First-principles data

[r2SCAN+rVV10] potassium heptafluoroprotactinate(V) (K2PaF7) [C2/c, #15]: volume = 14.8 Å³/atom [experiment: volume 15.44 Å³/atom (diffraction)]
[DFT (r2SCAN)] Hf2WC3 [P-3m1, #164]: volume = 11.7 Å³/atom
[DFT (r2SCAN)] Sr2AsF [Cmcm]: volume = 25.9 Å³/atom
[DFT-PBE] AlOF [Pmmn]: volume = 11.6 Å³/atom